First-principles data

ScNbF8 [Amm2] was studied in r2SCAN+D3(BJ), where its mean atomic volume equals 11.7 Å³/atom.
Within TASK, tetragonal SrCuF4 [I4/mcm] is found to have a highest spin moment of any atom of 0.760 μB.
Within r2SCAN+rVV10, orthorhombic Ge3Se2S [Amm2] (biaxial ε∥ = -0.8%, (001) plane) is found to have a distance from selenium to the furthest atom in its first coordination sphere of 2.749 Å and a strain perpendicular to the (001) plane of 0.453 %.
Within LDA+U, monoclinic NiGe2F6 [C2/m] (remark: doubtful) is found to have a CBM effective mass of 3.30 m₀.
Within GGA-PBEsol, cubic SmIr3B [Pm-3m] is found to have a mean atomic volume of 14.9 Å³/atom.
Within PBEsol+D3, rhombohedral ordered MgSe0.125Te0.875 [R3m] (remark: doubtful: it includes the strain energy of another functional's geometry) is found to have an E_form of -0.84 eV/atom.
Within GGA-PBEsol, Au8In [I4/mmm] is found to have a calculated band-gap energy of 0.00 eV.
Within GGA-PBEsol, orthorhombic YInPb2O7 [Imma] (remark: without LO-TO splitting) is found to have a highest-frequency Γ mode without LO–TO splitting of 643 1/cm.
monoclinic AgZnPS2O2 [C2] was studied in HSE, where its CBM effective mass equals 0.33 m₀.
Within r²SCAN, tetragonal Li2MgPbS4 [I-4] is found to have a directionally averaged hole effective mass (harmonic mean) of 0.837 m₀.
Within SCAN0, monoclinic Hf2TiSiO8 [P2/m] is found to have a calculated band-gap energy of 4.81 eV.
As measured, Fe2AlB2 (Cmmm) has a = 2.923, b = 11.027, c = 2.865 Å (powder XRD, on the paper's own axes). Within GGA-PBEsol, orthorhombic Fe2AlB2 [Cmmm] is found to have a cell length a of 2.895 Å, a b-axis lattice constant of 11.00 Å, a cell parameter along the c axis of 2.795 Å, a crystal density of 5.983 g/cm^3, an average nearest-neighbor distance of 1.996 Å and a shortest B–neighbor distance in the first coordination shell of 1.743 Å.
tetragonal Hf3Cr2C2N3 [I4mm] was studied in r²SCAN, where its magnetic moment equals 0.57 μB per atom.
ReNi4Pd2Zn [P-4m2] was studied in MACE-MPA-0 (machine-learned potential), where its mean atomic volume equals 12.9 Å³/atom.
AgAl2S3I [Cm] was studied in DFT-LDA, where its CBM effective mass equals 0.25 m₀.
trigonal ordered Ba0.5Sr0.5HgP [P-3m1] was studied in r²SCAN, where its E_form equals -0.66 eV/atom.